According to mBEEF, orthorhombic calcium iridium platinum nitride Ca2IrPtN2 [Pmmm, orthorhombic] has a DOS within ~0.4 eV of EF of 0.307 states/eV per atom.

At the DFT-PBEsol level, the (100) surface of tetragonal Ba-Ag-Al compound BaAg2Al2 [P4/nmm, tetragonal] (6.9 Å thick layer) shows a DOS within ~0.2 eV of EF of 0.710 states/eV per atom.

According to M11, I substituting for Br in Sr3AsClBr2 [P4/mmm] (1 in 8) has a calculated widest band gap in the vicinity of the Fermi level of 6.508 eV and a calculated occupied-unoccupied gap of 6.508 eV.

At the MACE-MPA-0 (machine-learned potential) level, HfTi3Cu2 [P4mm] shows a mean atomic volume of 16.2 Å³ per atom.

In the lab, Ni3In (P63/mmc) shows a band gap of 0 eV (a metal, no gap). According to DFT-HSE06, Ni3In [Pm-3m] has a calculated band-gap energy of 0.00 eV.

At the HSE06+D3(BJ) level, a neutral tungsten vacancy in monoclinic tantalum tungsten oxide TaWO4 [Cm, monoclinic] (36-atom supercell) shows a DOS within ~0.4 eV of EF of 0.152 states/eV per atom.

According to r2SCAN+rVV10, a tellurium-for-selenium substitution (next to 2 Pb and 3 Sn) in monoclinic PbSnSSe [Cm, monoclinic] (on 1 of 6 sublattice sites) has a ΔE_sub of 0.57 eV.

According to WC, a neutral cesium vacancy in orthorhombic Cs2GeAs2 [Ibam, orthorhombic] (30-atom supercell) (remark: doubtful) has a net μ_spin per cell of 0.465 μB and a highest spin moment of any atom of 0.094 μB.

At the DFT-r2SCAN level, a lead-for-indium substitution in monoclinic Sc-Ni-In compound ScNi9In2 [C2/m, monoclinic] (on 1 of 6 sublattice sites) shows a DOS within ~0.4 eV of EF of 0.929 states/eV per atom, a spin polarisation of the electronic states near the Fermi level of -39.99 %, a net μ_spin per cell of 9.46 μB and a highest spin moment of any atom of 0.496 μB.

According to DFT-PBEsol, a silver-for-gold substitution (site 2 of 3) in orthorhombic Y-Pd-Au compound YPd4Au3 [Pmma, orthorhombic] (on 1 of 12 sublattice sites) has a DOS within ~0.4 eV of EF of 0.354 states/eV per atom.

At the DFT-r2SCAN level, a cadmium-for-aluminum substitution in monoclinic Ag-Al compound Ag3Al [C2/m, monoclinic] (on 1 of 8 sublattice sites) shows a DOS within ~0.4 eV of EF of 0.269 states/eV per atom.

According to rVV10, Ta2WVS8 [P3m1] has a lattice constant a of 3.293 Å and a c lattice constant of 24.59 Å.